DFT results

Formula	Space group	Case	experiment	Method	Remark	Result
In2AsSb	P-4m2, no. 115	-	-	PBEsol	-	heat of formation -0.12 eV atom⁻¹
SrCs2GeI6	P4/mmm, no. 123	under an applied pressure of 1.5 GPa	-	HSEsol	-	calculated smallest valence-to-conduction band gap at the same k-point 1.793 eV
MgO (magnesium oxide)	-	ε_biax = +2% in the (001) plane	-	PBE	-	electron effective mass 0.33 m_0
Ga3Tl3S2Se4	-	freestanding sheet	-	HSE06@PBE	-	electron affinity 4.33 eV
AlIn3N4	Pm, no. 6	-	-	GFN1-xTB (tight binding)	-	volume per atom 16.0 Å3/atom
MoTe2	-	sheet	-	r2SCAN	-	ionization potential (IP) 5.03 eV
SnGe	P63mc, no. 186	-	-	GFN1-xTB (tight binding)	-	bulk elastic modulus 65 GPa
SnTi2Ba3O9	P4/mmm, no. 123	-	-	MACE-MPA-0 (machine-learned potential)	without LO-TO splitting	top zone-centre optical mode 653 cm^-1
Ge2Si	C2/m, no. 12	under an applied pressure of 8 GPa	-	LAK	-	calculated band gap 0.98 eV
Al2GaN3	Cm, no. 8	ε_biax = +1.5% in the (010) plane	Al2GaN3 (alloy, P63mc): band gap 4.87 eV (film, optical transmittance and reflectance)	HSE06@PBE	-	calculated smallest valence-to-conduction band gap at the same k-point 4.483 eV
CdCoB2	Amm2, no. 38	under an applied pressure of 2.5 GPa	-	PBEsol	-	average DOS within approximately ±0.2 eV of the Fermi level 0.532 states/eV per atom; ⟨v_F⟩ 3.002 10⁵ m/s
Ni2SiGe	P4/mmm, no. 123	-	-	LDA	-	volume per atom 11.6 Å3/atom
alpha-cadmium indium selenide	-	+1% biaxial strain parallel to (001), zero out-of-plane strain	unstrained CdIn2Se4 (α, P-42m): smallest direct gap 1.65 eV (thermoreflectance)	HSE06@PBE	-	calculated smallest valence-to-conduction band gap at the same k-point 1.641 eV
wurtzite aluminum arsenide	P63mc, no. 186	-	AlAs (F-43m): shear modulus 44 GPa, Young's modulus 116 GPa	PBEsol	-	VRH shear modulus G 37.99 GPa; VRH Young's modulus 96.97 GPa; c11 128.2 GPa; c12 50.65 GPa; c13 36.43 GPa
Ru2Ta3	P4/mmm, no. 123	under an applied pressure of 4.5 GPa	-	PBEsol	-	average DOS within approximately ±0.2 eV of the Fermi level 0.945 states/eV per atom
ZrNbCN	R3m	-1% biaxial strain in the (0001) plane	-	PBE	-	volume per atom 11.7 Å3/atom
CuSn5O6	P4mm	-	-	BLYP	doubtful	average DOS within approximately ±0.4 eV of the Fermi level 0.142 states/eV per atom
t-tellurium	-	ε_[11-20] = +1.6%, uniaxial	unstrained Te (P3121): volume 33.99 Å³/atom (diffraction)	AM05	-	volume per atom 32.6 Å3/atom
Zn4MgS4Se	R3m, no. 160	ε_biax = +1.5% in the (10-10) plane	-	MACE-MPA-0 (machine-learned potential)	-	elastic strain energy 3.362 meV atom⁻¹; average of the two in-plane principal stresses (tension taken as positive) 1.649 GPa
PbSiAs2	R3m, no. 160	under an applied pressure of 6 GPa	-	PBE0	-	calculated band gap 0.00 eV
ScGaN2	R-3m	-	-	r2SCAN0	-	calculated band gap 3.68 eV
HfNbVIrO8	Pmmm	-	-	PBE	doubtful: it includes the strain energy of another functional's geometry	heat of formation -2.28 eV atom⁻¹
V2CoFeO6	P-1, no. 2	-	-	PBE+U	-	cell parameter a 5.064 Å; lattice parameter b 5.164 Å; c-axis length 5.848 Å
simple cubic antimony	-	-	-	PBEsol+D3(BJ)	-	⟨v_F⟩ 16.10 10⁵ m/s
Al3Cu	C2/m, no. 12	-	-	LAK	-	heat of formation -0.05 eV atom⁻¹
Zn3MgO4	I-42m, no. 121	ε_biax = +2.4% in the (001) plane	Mg0.25Zn0.75O (alloy, wurtzite, P63mc): band gap 3.8 eV (film, 300 K, optical absorption)	PBE0@PBE	-	calculated smallest valence-to-conduction band gap at the same k-point 3.720 eV
AlIn2As3	P3m1, no. 156	using the In2AlSb3 cell parameters	-	PBE	without LO-TO splitting	top zone-centre optical mode 277 cm^-1
ScTeCl	-	freestanding sheet, in-plane strain: +1%, biaxial	-	HSEsol	-	calculated smallest valence-to-conduction band gap at the same k-point 2.389 eV
BaTiO3	Amm2	+1.5% biaxial strain in the (001) plane	unstrained BaTiO3 (Amm2): volume 12.87 Å³/atom (diffraction)	rigid-ion Morse (force field)	doubtful	volume per atom 13.1 Å3/atom
ZrHf2C3	P-3m1, no. 164	using the Hf2TiC3 cell parameters	-	PBE	-	calculated band gap 0.00 eV
Al2NP	P3m1	at 20 GPa	-	PBE0	-	calculated band gap 1.03 eV
ZrHfS3Se	P3m1, no. 156	ε = +2% along [0001], all other strain components zero	-	PBE+D3(BJ)	-	electron effective mass 0.50 m_0